{"compound": "Ga2NbHf", "space_group": "Amm2, orthorhombic", "method": "DFT-r2SCAN", "volume per atom [Å3/atom]": 17.4}
{"compound": "C6H5NO4S", "space_group": "P21/c, monoclinic", "experimental value": "volume = 10.99 Å³/atom (190 K, diffraction)", "method": "r2SCAN+rVV10", "volume per atom [Å3/atom]": 10.4}
{"compound": "PdIr3Ti4", "space_group": "Pmma, orthorhombic", "method": "DFT-r2SCAN", "volume per atom [Å3/atom]": 15.0}
{"compound": "Zr4GaGe", "space_group": "I422", "method": "DFT-r2SCAN", "volume per atom [Å3/atom]": 20.2}
{"compound": "AlTlFr2H6", "space_group": "Fm-3m, cubic", "method": "DFT-r2SCAN", "volume per atom [Å3/atom]": 17.9}
{"compound": "U3InK3S8", "space_group": "R-3m, rhombohedral", "method": "r2SCAN+rVV10", "volume per atom [Å3/atom]": 27.6}
{"compound": "BaNi2Ir", "space_group": "R-3m", "method": "DFT-r2SCAN", "volume per atom [Å3/atom]": 20.7}
{"compound": "SnSbTeSe2", "space_group": "P21/m", "method": "r2SCAN+rVV10", "volume per atom [Å3/atom]": 30.7}
{"compound": "Ti4PdAu", "space_group": "P4/mmm", "method": "DFT-r2SCAN", "volume per atom [Å3/atom]": 16.5}
{"compound": "V4AuGa", "space_group": "Cmmm", "method": "DFT-r2SCAN", "volume per atom [Å3/atom]": 14.6}
{"compound": "Al3Sc5", "space_group": "C2/m, monoclinic", "method": "DFT-r2SCAN", "volume per atom [Å3/atom]": 21.9}
{"compound": "PuMgSr2S5", "space_group": "Cmc21, orthorhombic", "method": "DFT-r2SCAN", "volume per atom [Å3/atom]": 24.4}